We ran r2SCAN+U on CaMnP2O8 in #12 and found that its average volume per atom is 12 Å^3/atom. When ScIn3S6 in R3 is calculated with DFT (r2SCAN), the average volume per atom is 22 Å^3/atom. When Bi4GeS7 in #164 is calculated with r2SCAN+rVV10, the average volume per atom is 25 Å^3/atom. When Ca2BiO4 in Pbam is calculated with DFT (r2SCAN), the average volume per atom is 14 Å^3/atom. When RbSbO2 in C2/c is calculated with DFT (r2SCAN), the average volume per atom is 21 Å^3/atom. We ran r2SCAN+rVV10 on In2ZnSeS3 in #1 and found that its average volume per atom is 24 Å^3/atom. When Y8CN3 in #166 is calculated with r2SCAN+rVV10, the average volume per atom is 21 Å^3/atom. We ran DFT (r2SCAN) on Ga2SrAs2 in #10 and found that its average volume per atom is 24 Å^3/atom. We ran r2SCAN+rVV10 on GeV4Te8 in #216 and found that its average volume per atom is 26 Å^3/atom. When Er2CuS2O14Te2 in #2 is calculated with DFT (r2SCAN), the average volume per atom is 13 Å^3/atom. Measurements on it find a volume of 13.23 Å³/atom (298 K, diffraction). When Na5TlF8 in I-4 is calculated with DFT (r2SCAN), the average volume per atom is 12 Å^3/atom. We ran r2SCAN+rVV10 on IrSn3S8 in #12 and found that its average volume per atom is 21 Å^3/atom. When Sr2YFe3O8 in P4/mmm is calculated with r2SCAN+U, the average volume per atom is 12 Å^3/atom. Experiment gives Sr2YFe3O8 (P4/mmm) a volume of 12.52 Å³/atom (diffraction). When Rb2LaNb2O7Cl in P4/mmm is calculated with DFT (r2SCAN), the average volume per atom is 18 Å^3/atom. As measured, it has a volume of 17.33 Å³/atom (diffraction). When Sr2SeS in #166 is calculated with r2SCAN+rVV10, the average volume per atom is 29 Å^3/atom. When AlCuSeS in #9 is calculated with DFT (r2SCAN), the average volume per atom is 20 Å^3/atom. We ran r2SCAN+U on CoSO4F in #2 and found that its average volume per atom is 12 Å^3/atom. When MnNaCl3 in #148 is calculated with r2SCAN+U, the average volume per atom is 23 Å^3/atom. Experimentally, it has a volume of 23.36 Å³/atom (diffraction). We ran r2SCAN+rVV10 on InI in #63 and found that its average volume per atom is 36 Å^3/atom. Measurements on InI (Cmcm) find a volume of 37.35 Å³/atom (diffraction). When VBa2OF6 in #9 is calculated with r2SCAN+U, the average volume per atom is 15 Å^3/atom. When Ba4NiO6 in R-3c is calculated with r2SCAN+U, the average volume per atom is 17 Å^3/atom. We ran DFT (r2SCAN) on spinel Sn3N4 in Fd-3m and found that its average volume per atom is 13 Å^3/atom. We ran r2SCAN+U on Y2AlVO6 in P21/c and found that its average volume per atom is 11 Å^3/atom. We ran DFT (r2SCAN) on AlInZnO4 in #63 and found that its average volume per atom is 12 Å^3/atom. When rhombohedral perovskite CsGeI3 is calculated with r2SCAN+rVV10, the average volume per atom is 42 Å^3/atom. In the lab, it shows a volume of 42.79 Å³/atom (293 K, diffraction). We ran DFT (r2SCAN) on PbNa6O5 in #107 and found that its average volume per atom is 14 Å^3/atom. When it is measured, the volume is 13.72 Å³/atom (diffraction). We ran DFT (r2SCAN) on Zr2N in #136 and found that its average volume per atom is 16 Å^3/atom. We ran r2SCAN+rVV10 on HfCu2Ba2Se5 in #12 and found that its average volume per atom is 25 Å^3/atom. We ran r2SCAN+rVV10 on In2Te3 in Cc and found that its average volume per atom is 36 Å^3/atom. In experiments on In2Te3 (F-43m), the volume is 35.18 Å³/atom (diffraction). We ran r2SCAN+U+rVV10 on V2Cs3Br9 in #194 and found that its average volume per atom is 33 Å^3/atom. When TaLaCa2O6 in #7 is calculated with DFT (r2SCAN), the average volume per atom is 14 Å^3/atom. We ran DFT (r2SCAN) on HfPdAs in P-62m and found that its average volume per atom is 17 Å^3/atom.